In the lab, Zn2TiO4 (alloy, Fd-3m) shows a formation enthalpy of -1652 kJ/mol (298.15 K, critical compilation of thermochemical measurements). When Zn$_{2}$TiO$_{4}$ (space group C2/m) is calculated with SCAN+rVV10 (remark: doubtful: it includes the strain energy of another functional's geometry), the enthalpy of formation is -2.38 eV per atom.
When GeH$_{3}$Cl (space group Cmc2$_{1}$) (at 3 GPa) is calculated with evGW@r2SCAN, the calculated band gap is 8.14 eV.
When Cu$_{2}$HgSnS$_{3}$Te (space group Cm) is calculated with PBEsol, the transverse sound velocity v$_{t}$ of the polycrystalline aggregate is 1.919 km/s and the θ$_{D}$ from the mean sound velocity is 226.5 K.
We ran PBEsol on In$_{2}$AlGaS$_{4}$ (space group C2) and found that its bulk modulus is 9 GPa.
In experiments on unstrained CdS (P63mc), the band gap is 2.4 eV (bulk). We ran HISS on rock-salt CdS (biaxially strained by -0.5% in the (110) plane) and found that its calculated minimum direct band gap is 3.490 eV, its E(ε) − E(0) is 0.469 meV atom⁻¹ and its mean in-plane normal stress in the tension-positive convention is -0.753 GPa.
We ran HSE06 on CoB (space group P6$_{3}$/mmc) and found that its average DOS within approximately ±0.2 eV of the Fermi level is 0.120 states/eV per atom.
Experimentally, CaSi2Al2 (P-3m1) has a volume of 21.11 Å³/atom (diffraction). We ran HSE06 on CaSi$_{2}$Al$_{2}$ (space group P4/nmm) and found that its average volume per atom is 20.0 Å³ per atom.
When Mg$_{4}$S$_{2}$SeTe (space group C2/m) is calculated with PBEsol, the enthalpy of formation is -1.22 eV per atom.
We ran LDA on O3-NaScO$_{2}$ and found that its direction-averaged hole mass m$_{h}$ (harmonic mean) is 0.964 m_e.
When TlHSe (space group I4mm) is calculated with r2SCAN+rVV10, the calculated band gap is 1.57 eV.
We ran r2SCAN on InAlB$_{2}$Sb$_{4}$ (space group Pmm2) and found that its average volume per atom is 24.7 Å³ per atom.
When HfZrSnS$_{6}$ (space group Cm) is calculated with HSE06+D3(BJ), the calculated band gap is 1.26 eV.